First-principles data

HfPbCa2O6 (P21/c, monoclinic); DFT-PBEsol; magnetic moment: 0.0 μB per atom
InY2Ge2 (P4/mbm, tetragonal); DFT (r2SCAN); magnetic moment: 0.0 μB per atom
ZnMg2SeS2 (Cmc21, orthorhombic); DFT (r2SCAN); magnetic moment: 0.0 μB per atom
Be3Ni2Co (P4/mmm, tetragonal); DFT (r2SCAN); magnetic moment: 0.0 μB per atom
Cu2Ti2Mg2O (I4/mmm, tetragonal); DFT (r2SCAN) (remark: the magnetic order is undecided); magnetic moment: 0.1 μB per atom
ZnRu (Pm-3m, cubic); DFT (r2SCAN); magnetic moment: 0.6 μB per atom
Y8CN3 (R-3m, rhombohedral); r²SCAN+rVV10; magnetic moment: 0.0 μB per atom
YSr2Tl3O8 (P21/m, monoclinic); DFT (r2SCAN); magnetic moment: 0.0 μB per atom
Al6NbZr (P4/mmm, tetragonal); DFT (r2SCAN); magnetic moment: 0.0 μB per atom
Ca2PbTiO6 (Pmn21); DFT-PBEsol; magnetic moment: 0.0 μB per atom
Co2Fe5B2 (I41/amd, tetragonal); DFT (r2SCAN); magnetic moment: 1.9 μB per atom
NaLaO2 (sodium lanthanum oxide) (I41/amd, tetragonal); DFT (r2SCAN); magnetic moment: 0.0 μB per atom
Mg7Cu2S8 (P-3m1, trigonal); DFT-PBEsol; magnetic moment: 0.0 μB per atom
rhombohedral perovskite lanthanum aluminium oxide; DFT-PBEsol; magnetic moment: 0.0 μB per atom
HfCoNi2Be2 (Cmmm); DFT (r2SCAN); magnetic moment: 0.0 μB per atom
TaHfC2 (Fd-3m, cubic); DFT (r2SCAN); magnetic moment: 0.0 μB per atom
ZrHf3MgCa3O12 (R3, rhombohedral); DFT (r2SCAN); magnetic moment: 0.0 μB per atom
SiO2 (silicon(IV) oxide) (I-42d, tetragonal); DFT (r2SCAN); magnetic moment: 0.0 μB per atom
CoTa8Si3 (Cmme, orthorhombic); DFT (r2SCAN); magnetic moment: 0.0 μB per atom
TaV2WB2 (Amm2); DFT (r2SCAN); magnetic moment: 0.0 μB per atom
LaY2BiTa2O12 (C2/c); DFT (r2SCAN); magnetic moment: 0.0 μB per atom
Zr3P (I-4); DFT (r2SCAN); magnetic moment: 0.0 μB per atom
AlY (Pm-3m, cubic); DFT (r2SCAN); magnetic moment: 0.0 μB per atom
V6C2N (P-31m, trigonal); r²SCAN+rVV10; magnetic moment: 0.0 μB per atom
Al2ZnHf6 (I4/mmm, tetragonal); DFT (r2SCAN); magnetic moment: 0.0 μB per atom
Mo7VSc4B8C4 (Amm2, orthorhombic); DFT (r2SCAN); magnetic moment: 0.0 μB per atom
Hf3N (R-3m, rhombohedral); DFT (r2SCAN); magnetic moment: 0.0 μB per atom
AlNb2ZrC2 (P63/mmc, hexagonal); DFT (r2SCAN); magnetic moment: 0.0 μB per atom
Zn4BeSi2O10 (P21, monoclinic); DFT (r2SCAN); magnetic moment: 0.0 μB per atom
Hf6NiGaSb (P-6); DFT (r2SCAN); magnetic moment: 0.0 μB per atom
K3CsGe9 (I4mm, tetragonal); r²SCANh; magnetic moment: 0.0 μB per atom
PdNi3 (I4/mmm, tetragonal); DFT (r2SCAN); magnetic moment: 0.7 μB per atom; vs measured: Ni0.75Pd0.25 (alloy, Fm-3m): saturation moment per atom 0.59 μB